Simulation summary

CdCu2SiTe2Se2 (Fmm2) / DFT-r2SCAN / bulk elastic modulus 59 GPa
TlLaF4 (Pnma), temperature: 900, bands: hse06, carriers: electrons, doping: 19 / AMSET without the carriers' screening of phonons (r2SCAN's bands fitted to HSE06's, with spin-orbit coupling) / AMSET-calculated electron mobility μ_e at 900 K 2 cm2/V·s / μ_e (AMSET, 900 K, second-best axis) 1 cm2/V·s / Fröhlich scattering fraction for electrons in the impurity-free crystal at 900 K 97 % / inverse electron lifetime due to polar phonons in the impurity-free crystal at 900 K 1307.6 per ps / μ_n from AMSET at 900 K and 10¹⁹ electrons/cm³ 2 cm2/V·s / electrical conductivity at an electron concentration of 10¹⁹ cm⁻³ and 900 K (AMSET) 3 S/cm
aluminate sodalite Al6Ca4O12Te / DD-RSH-CAM with spin-orbit coupling / calculated band gap 5.53 eV
CdNa8 (I4/mmm) / r2SCAN+rVV10 / bulk elastic modulus 10 GPa
TmOI (P4/nmm) / r2SCAN+D4 / mean atomic volume 23.0 Å3/atom [expt.: volume = 23.22 Å³/atom (diffraction)]
ZrBiO4(001) surface (P-1) / DFT-r2SCAN / surface energy per unit area 0.85 J/m2
Al6Co(221) surface (Cmcm), ISPIN = 1 / r2SCAN+rVV10 / work function Φ 4.33 eV
Fe2Si (P-3m1) / Meep, on r2SCAN+rVV10 / polarization extinction ratio (PER) of the wire grid at 365 nm 28.3 dB / TM transmittance of the wire-grid polarizer at 365 nm 66 %